How well do first-principles methods describe γ-NaAsSe2?

Volume
- calculated, r2SCAN+rVV10: 25.53 Å³/atom
- experiment: 25.47 Å³/atom (100 K, diffraction)

Band gap
- calculated, DD-RSH-CAM with spin-orbit coupling: 2.10 eV
- calculated, HSE06: 1.80 eV
- calculated, r2SCAN+rVV10: 1.34 eV
- calculated, DD-r2SCANH with spin-orbit coupling: 2.04 eV
- experiment: 1.75 eV (powder, optical absorption edge)